Simulation summary

Calculations on rhombohedral ordered RbBr0.5I0.5 (R-3m, no. 166) with BEEF-vdW yield an average volume per atom of 49 Å3/atom.
Calculations on CdHg3ZnS5 (R3m) with optB88-vdW yield an average volume per atom of 25 Å3/atom.
With DFT-PBEsol, we obtain for MoCu2 (P6/mmm) an average volume per atom of 13 Å3/atom.
With GFN1-xTB (tight binding), we obtain for rhombohedral In6BP4As3 (R3m, no. 160) an average volume per atom of 25 Å3/atom.
Calculations on monoclinic Hf2ZrTi6CN2 (Cm, no. 8) with HSE03 yield an average volume per atom of 15 Å3/atom.
Calculations on tetragonal magnesium boronitride (P4/mmm, no. 123) ((001) plane strained biaxially by +1.5%) with PET-OMat-S (machine-learned potential) yield an average volume per atom of 11 Å3/atom. Experimentally, unstrained Mg3BN3 (P63/mmc) has a volume of 12.46 Å³/atom (diffraction).
With PBEsol+D3(BJ), we obtain for tetragonal ordered Cd0.25Hg0.25Zn0.5S (P-42m, no. 111) an average volume per atom of 21 Å3/atom.
Calculations on NaBaIrH6 (F-43m) with DFT-PBEsol yield an average volume per atom of 13 Å3/atom.
Calculations on orthorhombic dimagnesium silicate (Cmc2_1, no. 36) with BLYP yield an average volume per atom of 9 Å3/atom. When Mg2SiO4 (Pnma) is measured, the volume is 10.34 Å³/atom (diffraction).
With DFT-PBEsol, we obtain for Ti2TaRe3 (P3m1) an average volume per atom of 15 Å3/atom.
Calculations on MnP-type PtGe (Pnma) with HSE12s+SOC yield an average volume per atom of 16 Å3/atom. Measurements on it find a volume of 16.08 Å³/atom (diffraction).
With DFT (r2SCAN), we obtain for tetragonal Ti2CuPd5 (I4/mmm, no. 139) an average volume per atom of 15 Å3/atom.
With hybrid DFT (HSE06), we obtain for hexagonal MoRh5 (P-62m, no. 189) an average volume per atom of 14 Å3/atom.
With PET-OMat-S (machine-learned potential), we obtain for hexagonal MgPd2Ag3 (P6/mmm, no. 191) an average volume per atom of 19 Å3/atom.
Calculations on hexagonal LaNiAs (P6_3/mmc, no. 194) with PET-OMat-S (machine-learned potential) yield an average volume per atom of 21 Å3/atom.
Calculations on Ag2SiTe3 (Cm) with DFT-PBEsol yield an average volume per atom of 29 Å3/atom.
With DFT-PBEsol, we obtain for rhombohedral SrCaRh3Zn (R3m, no. 160) an average volume per atom of 18 Å3/atom.
Calculations on trigonal Sn3Se4Te2 (P-3m1, no. 164) with rev-vdW-DF2 (remark: doubtful: it relaxed to a cell whose proportions differ from the given one's by over 8%) yield an average volume per atom of 29 Å3/atom.
With LAK, we obtain for trigonal MgLaNi2Si2 (P-3m1, no. 164) an average volume per atom of 17 Å3/atom.
With hybrid DFT (HSE06), we obtain for TiVC2 (R3m) an average volume per atom of 10 Å3/atom.
Calculations on trigonal In4NAs3 (P3m1, no. 156) with DFT-PBEsol yield an average volume per atom of 25 Å3/atom.
Calculations on tetragonal Cu2ZnO4 (I4_1/amd, no. 141) with PET-OMat-S (machine-learned potential) yield an average volume per atom of 12 Å3/atom.
Calculations on orthorhombic BaSr2O3 (Cmcm, no. 63) with rigid-ion Morse (force field) yield an average volume per atom of 18 Å3/atom.
With hybrid DFT (HSE06), we obtain for rhombohedral RbSr2O6At (R-3, no. 148) an average volume per atom of 18 Å3/atom.